| crystal | symmetry | system | experiment | method | remark | result |
|---|---|---|---|---|---|---|
| HfTa2S5Se | P3m1, trigonal | - | - | r2SCAN+rVV10 | - | electronic DOS in a window of about ±0.2 eV centered on the Fermi energy 0.418 states/eV per atom |
| Sr2SbVO6 | Pm, monoclinic | +2% axial strain in the [100] direction | - | vdW-DF-C09 | - | electronic DOS in a window of about ±0.2 eV centered on the Fermi energy 0.174 states/eV per atom; spin polarization around the Fermi energy 70.24 %; largest atomic spin magnetic moment 0.638 Bohr magnetons |
| Hf4NbN5 | I4/mmm | - | - | LAK | doubtful | electronic DOS in a window of about ±0.2 eV centered on the Fermi energy 0.329 states/eV per atom |
| FeCo2Mn | C2/m | on the lattice of FeCo2Pd | - | PBEsol | - | electronic DOS in a window of about ±0.2 eV centered on the Fermi energy 1.047 states/eV per atom; mean Fermi speed 2.680 10⁵ m/s; spin polarization around the Fermi energy -16.66 %; largest atomic spin magnetic moment 2.666 Bohr magnetons |
| TaTi3Si4 | Pmmm | - | - | SCAN | - | electronic DOS in a window of about ±0.2 eV centered on the Fermi energy 0.509 states/eV per atom |
| ZrMoCN | P3m1 | -3% uniaxial strain along [0001] | - | LDA | - | electronic DOS in a window of about ±0.2 eV centered on the Fermi energy 0.680 states/eV per atom; mean Fermi speed 3.140 10⁵ m/s; σ (uniaxial, tension positive) -9.155 GPa |
| Ba2HfRuO6 | Fm-3m, cubic | - | - | PBEsol | - | electronic DOS in a window of about ±0.2 eV centered on the Fermi energy 0.276 states/eV per atom; spin polarization around the Fermi energy -92.43 %; largest atomic spin magnetic moment 1.359 Bohr magnetons |
| L10 NiFe | P4/mmm | -2% biaxial strain in the (001) plane | unstrained Fe0.5Ni0.5 (alloy, Fm-3m): ordered moment = 2.54 μB (single crystal, for Fe, 300 K, disordered, neutron scattering) | PBE | - | electronic DOS in a window of about ±0.2 eV centered on the Fermi energy 0.616 states/eV per atom; mean Fermi speed 4.762 10⁵ m/s; spin polarization around the Fermi energy -43.60 %; largest atomic spin magnetic moment 2.785 Bohr magnetons; E_strain 9.305 meV/atom; mean biaxial stress (tension positive) -6.769 GPa |
| NbZrSi4 | F222, orthorhombic | pressure: 2.5 GPa | - | r2SCAN+rVV10 | - | electronic DOS in a window of about ±0.2 eV centered on the Fermi energy 0.208 states/eV per atom |
| TaPtSe4 | P2/m, monoclinic | fixed TaPtS4 cell | - | r2SCAN | - | electronic DOS in a window of about ±0.2 eV centered on the Fermi energy 0.591 states/eV per atom |
| D023 ZrAl3 | I4/mmm | - | - | PBEsol | - | electronic DOS in a window of about ±0.2 eV centered on the Fermi energy 0.271 states/eV per atom |
| Sr2TiFeO6 | Fm-3m | +3% uniaxial strain along [110], other dimensions held | - | PBEsol | doubtful | electronic DOS in a window of about ±0.2 eV centered on the Fermi energy 0.339 states/eV per atom; spin polarization around the Fermi energy -95.05 %; largest atomic spin magnetic moment 1.573 Bohr magnetons; E_strain 10.01 meV/atom; σ (uniaxial, tension positive) 9.455 GPa |
| HfN | P63/mmc | - | - | LDA | - | electronic DOS in a window of about ±0.2 eV centered on the Fermi energy 0.263 states/eV per atom; mean Fermi speed 4.980 10⁵ m/s |
| heazlewoodite-type Ni3Se2 | - | - | - | PBE | - | electronic DOS in a window of about ±0.2 eV centered on the Fermi energy 0.444 states/eV per atom |
| GaSb | Fm-3m, cubic | - | - | PBE+D3(BJ) | - | electronic DOS in a window of about ±0.2 eV centered on the Fermi energy 0.565 states/eV per atom; mean Fermi speed 11.65 10⁵ m/s; energy per atom referenced to the P4/mmm structure -99.53 meV/atom |
| NbMoGe2Si2 | F222, orthorhombic | -2.25% axial strain in the [100] direction | - | r2SCAN | - | electronic DOS in a window of about ±0.2 eV centered on the Fermi energy 0.404 states/eV per atom; E_strain 8.042 meV/atom; σ (uniaxial, tension positive) -7.776 GPa |
| TiVSiGe | Pmm2, orthorhombic | - | - | PBEsol | - | electronic DOS in a window of about ±0.2 eV centered on the Fermi energy 0.600 states/eV per atom |
| WMoN2 | P-3m1, trigonal | uniaxially strained by +3% along [1-100], zero transverse strain | - | PBE | - | electronic DOS in a window of about ±0.2 eV centered on the Fermi energy 0.451 states/eV per atom; mean Fermi speed 7.109 10⁵ m/s |
| MnFeAs | P-62m, hexagonal | -3% equibiaxial strain in (10-10) | - | PBE | doubtful | electronic DOS in a window of about ±0.2 eV centered on the Fermi energy 0.427 states/eV per atom; spin polarization around the Fermi energy -39.42 % |
| L11 PtPd | - | -3% equibiaxial strain in (0001) | - | PBE | - | electronic DOS in a window of about ±0.2 eV centered on the Fermi energy 1.752 states/eV per atom; mean Fermi speed 3.535 10⁵ m/s; E_strain 31.37 meV/atom; mean biaxial stress (tension positive) -12.48 GPa |
| MnBi | P6_3/mmc, hexagonal | -2.25% (11-20) biaxial strain, out-of-plane dimension fixed | MnBi (P63/mmc): ordered moment = 3.9 μB (for Mn, at 5 K, by neutron diffraction, on a single crystal) | PBE | - | electronic DOS in a window of about ±0.2 eV centered on the Fermi energy 0.471 states/eV per atom; mean Fermi speed 5.391 10⁵ m/s; spin polarization around the Fermi energy -1.27 %; largest atomic spin magnetic moment 3.577 Bohr magnetons |
| MoGeC2 | P3m1, trigonal | - | - | r2SCAN | - | electronic DOS in a window of about ±0.2 eV centered on the Fermi energy 0.412 states/eV per atom |
| Se | C2/m, monoclinic | pressure: 4 GPa | - | PBE | doubtful: the k-mesh, or the interpolation on it, may be too coarse | electronic DOS in a window of about ±0.2 eV centered on the Fermi energy 0.162 states/eV per atom |
| NiZnAl2 | P2_1/m, monoclinic | - | - | PBE | - | electronic DOS in a window of about ±0.2 eV centered on the Fermi energy 0.307 states/eV per atom |